DFT results

formula, symmetry, system, method, result, lab value
Sc₂Ni₆B, Fm3̄m, -, PET-OMat-S (machine-learned potential), formation enthalpy -0.52 eV atom⁻¹, -
Hf₂TaS₃Te₃, Cm, "sheet, 2 ML", rMS-RPBEl, N(E) within ~0.2 eV of E_F 0.412 states/eV per atom, -
ScCuOS, P4/nmm, -, sX-LDA, theoretical minimum direct band gap 2.864 eV, -
GdCoSi₃ (100), I4mm, slab thickness = 8.1 Å, GGA-PBEsol, magnetic moment 1.37 μ_B/atom, -
hexagonal BiPO₄, P3₁21, "As at the P position (As_P), 1 out of 6", HSE06, theoretical largest energy gap near the Fermi level 5.462 eV; theoretical energy gap between occupied and unoccupied states 5.462 eV, "undoped BiPO4 (P21/c): band gap 4.49 eV (powder, diffuse reflectance)"
SrPdMnGe₂, I4̄m2, -, r²SCAN, magnetic moment 0.70 μ_B/atom, -
Hf₂GaC, P6₃/mmc, "Zn at the Ga position (Zn_Ga), 1 out of 8", GGA-PBEsol, substitution energy E_sub 1.01 eV, -
ordered CoPtNi₂Si₀.₅Ge₁.₅, I4mm, -, r²SCAN, volume per atom 12.6 A^3/atom, -
RhZnSn, F4̄3m, "neutral Rh antisite on the Zn site (Rh_Zn), 24-atom supercell, elemental reference states", r2SCAN+SOC, E_form 0.58 eV, -
SrNiCuSi, R3m, "(11-20) surface, 4.0 Å film", GGA-PBEsol, surface energy 1.27 J/m^2, -
Pt₄NiCu₄ (001), I4/mmm, slab thickness = 5.5 Å, r²SCAN, theoretical E_gap 0.00 eV, -
CuAl2-type FeGe₂, -, "Bi at the Ge position (Bi_Ge), 1 out of 16", LDA, N(E) within ~0.4 eV of E_F 0.646 states/eV per atom; spin polarization near the Fermi level -25.48 %; cell spin magnetic moment 9.927 μ_B; largest atomic spin magnetic moment 1.337 μ_B, -